First-principles data

| compound | space group | system | experiment | method | remark | maximum zone-center phonon frequency (no LO-TO splitting) [cm-1] |
|---|---|---|---|---|---|---|
| rhombohedral PbMgSeTe | No. 160 | - | - | PET-MAD-S 1.6 (machine-learned potential) | without LO-TO splitting | 204 |
| zinc-blende GaAs | F-43m | +1.5% shear strain between [110] and [001] | unstrained GaAs (F-43m): highest zone-centre phonon = 269.1 cm⁻¹ (polycrystal, 295 K, micro-Raman) | LDA | without LO-TO splitting | 275 |
| orthorhombic Al4P2AsSb | No. 25 | -1% biaxial strain in the (010) plane | - | GGA-PBEsol | without LO-TO splitting | 410 |
| AgCuS | Cmcm | +3% biaxial strain in the (001) plane | - | GGA-PBEsol | doubtful: it relaxed to a cell whose proportions differ from the given one's by over 8%; without LO-TO splitting | 271 |
| orthorhombic TaIrO4 | No. 31 | - | - | SevenNet-0 (machine-learned potential) | without LO-TO splitting | 680 |
| monoclinic GaAl2BN4 | No. 8 | - | - | SevenNet-l3i5 (machine-learned potential) | without LO-TO splitting | 830 |
| rhombohedral Zr2FePd3 | No. 166 | - | - | PET-OMat-S (machine-learned potential) | without LO-TO splitting | 309 |
| monoclinic MgSn3O4 | No. 8 | - | - | r2SCAN+rVV10 | without LO-TO splitting | 597 |
| CdHgZnS3 | P3m1 | +1% biaxial strain in the (0001) plane | - | Stillinger-Weber (force field) | without LO-TO splitting | 439 |
| Ga3Ge2 | P4/mbm | - | - | MACE-MPA-0 (machine-learned potential) | without LO-TO splitting | 158 |
| FeB-type hafnium monosilicide | - | - | - | GGA-PBE | without LO-TO splitting | 395 |
| B20 CoGe | P213 | at 10 GPa | - | r²SCAN | without LO-TO splitting | 324 |